Calculated properties

tetragonal LaRu$_2$Zn$_2$C (space group No. 123)
functional: vdW-DF-cx
volume: 15.5 Å³/atom

rhombohedral GaB$_4$P$_5$ (space group No. 160), -1.5% biaxial strain in the (0001) plane
functional: DFT-PBEsol
volume: 12.7 Å³/atom

tetragonal LiZrCoSi (space group No. 131)
functional: MACE-MPA-0 (machine-learned potential)
volume: 13.5 Å³/atom

trigonal Ba$_3$MnSb$_2$O$_6$ (space group No. 164), at 3 GPa
functional: PET-OMat-S (machine-learned potential)
volume: 17.6 Å³/atom

orthorhombic InGa$_2$P$_2$Sb (space group No. 44)
functional: DFT-PBEsol
volume: 24.3 Å³/atom

Ba2SrScO6 (space group Fm-3m)
functional: DFT (r2SCAN)
volume: 17.0 Å³/atom

monoclinic Zr$_2$TiWN$_4$ (space group No. 12)
functional: DFT (r2SCAN)
volume: 10.9 Å³/atom

triclinic BiSb$_7$O$_{12}$ (space group No. 1)
functional: rev-vdW-DF2
volume: 16.1 Å³/atom

monoclinic S (space group No. 14)
functional: rev-vdW-DF2
volume: 24.9 Å³/atom
expt.: S (Fddd): volume = 25.76 Å³/atom (298 K, diffraction)

cubic MnPt$_2$Ga (space group No. 225)
functional: DFT-PBEsol
volume: 14.4 Å³/atom

tetragonal ZrAl$_2$ (space group No. 141)
functional: PET-OMat-S (machine-learned potential)
volume: 18.1 Å³/atom

trigonal Na$_2$BeGeAs$_2$ (space group No. 156)
functional: DFT (r2SCAN)
volume: 21.2 Å³/atom